Computed values

1. Bi7O5F11 (space group C2, no. 5): r2SCANh energy of formation -2.18 eV/atom
2. AlB2-type ScB2 (space group P6/mmm): vdW-DF2 elastic constant C33 350 GPa, elastic constant C44 162 GPa, elastic constant C66 202 GPa
3. BiVO8Se2 (space group P21/c, no. 14): vdW-DF3-opt2 energy of formation -1.47 eV/atom
4. body-centered cubic Mo: hybrid DFT (HSE06) isotropic shear modulus 146 GPa, isotropic Young's modulus 374 GPa, isotropic Poisson's ratio 0.286, elastic constant C11 541 GPa, elastic constant C12 166 GPa, elastic constant C13 166 GPa; vs expt.: shear modulus 125.6 GPa (bcc, polycrystal, 293 K), Young's modulus 320 GPa (bcc), Poisson's ratio 0.307, C11 460 GPa (single crystal, 293 K, ultrasonic), C12 176 GPa (bcc, single crystal, 298 K)
5. filled skutterudite Fe4CaSb12: r2SCAN+rVV10 spin moment of Fe 1.38 μB
6. AuLaSb2 (space group P4/nmm, no. 129): r2SCAN+rVV10 cohesive energy 4.28 eV per atom
7. BaV2O6·H2O (space group P212121, no. 19): HSE06+D3 calculated least direct gap 4.91 eV
8. BaV6O11 (space group P63/mmc): PET-OMat, Reuss's bound at 300 K, on a structure that the potential relaxed and DFT didn't bulk modulus 154 GPa
9. monoclinic WMgO4, structure from r2SCAN relaxation: G₀W₀@r2SCAN, plus r2SCAN's shift by spin-orbit coupling calculated least direct gap 5.42 eV; vs expt.: band gap 4.06 eV (wolframite, monoclinic)
10. B1 KCl: vdW-DF-cx longitudinal speed of sound 3.88 km/s, transverse speed of sound 2.21 km/s, Debye temperature 225 K; vs expt.: longitudinal speed of sound 3.88 km/s (sylvite), transverse speed of sound 2.18 km/s (sylvite, isotropic polycrystal average), Debye temperature 230 K (approximate)
11. witherite (BaCO3): r2SCAN+D3 lattice constant a 6.335 Å, lattice constant b 5.323 Å, lattice constant c 8.925 Å; vs expt.: a = 5.31 Å (oP20, on the paper's own axes)
12. CdI2-type TiCl2: vdW-DF2 (remark: it relaxed far from the starting structure) volume 23.7 Å³/atom
13. Os (space group P63/mmc, no. 194): DFT (r2SCAN) cohesive energy 8.04 eV per atom; vs expt.: cohesive energy 787 kJ/mol, or 8.16 eV per atom (sublimation enthalpy to atoms)
14. full-Heusler SnMnNi2: LAK net moment 1.23 μB/atom; vs expt.: saturation moment per atom 1.05 μB (L2_1 Heusler)
15. Na5Al3F14 (space group P4/mnc): BEEF-vdW volume 12.4 Å³/atom; vs expt.: volume 11.63 Å³/atom (diffraction)
16. CaB6 (space group Pm-3m, no. 221): revPBE isotropic shear modulus 83.0 GPa, isotropic Young's modulus 209 GPa, isotropic Poisson's ratio 0.258, elastic constant C11 419 GPa, elastic constant C12 6.3 GPa, elastic constant C13 6.3 GPa; vs expt.: Young's modulus 451.11 GPa (293 K)
17. MnBi2Te4 (space group R-3m, no. 166): vdW-DF3-opt2 elastic constant C33 43.4 GPa, elastic constant C44 25.1 GPa, elastic constant C66 22.2 GPa
18. alpha-CoI2 (space group P-3m1, no. 164): r2SCAN+U+rVV10 (remark: in its own antiferromagnetic order) net moment 0.00 μB/atom
19. Ni2SiO4 (space group Fd-3m, no. 227): DFT (PBEsol) volume 9.2 Å³/atom; vs expt.: volume 9.30 Å³/atom (293 K, diffraction)
20. Fe2B2O5 (space group P-1, no. 2), structure from r2SCAN with a Hubbard U correction: CAM-B3LYP calculated band gap 7.02 eV; vs expt.: band gap 3.6 eV (absorption edge from diffuse reflectance)
21. RbFeMo2O8 (space group P-3m1): vdW-DF2 (remark: without LO-TO splitting) top optical phonon 891 cm-1
22. ZnCo2O4 (space group Fd-3m): MS2 volume 9.4 Å³/atom
23. chalcopyrite AlAgS2 (space group I-42d, no. 122), structure from r2SCAN relaxation: HISS calculated band gap 3.74 eV; vs expt.: band gap 3.19 eV (the energy of the direct band-edge exciton, at 300 K, by thermoreflectance spectroscopy, on a single crystal)
24. spinel ZnGa2O4 (space group Fd-3m): r2SCAN+rVV10 (remark: without LO-TO splitting) top optical phonon 716 cm-1; vs expt.: highest zone-centre phonon 714 cm⁻¹ (Raman)